## perovskite BaZrS3 (Pnma), on the r2SCAN+rVV10 structure
G₀W₀@PBE results
calculated lowest direct bandgap: 1.97 eV
lab value: band gap 1.92 eV (single crystal, 295 K, band-to-band photoluminescence)

## half-Heusler LaPdBi
HSE06 results
calculated lowest direct bandgap: 0.90 eV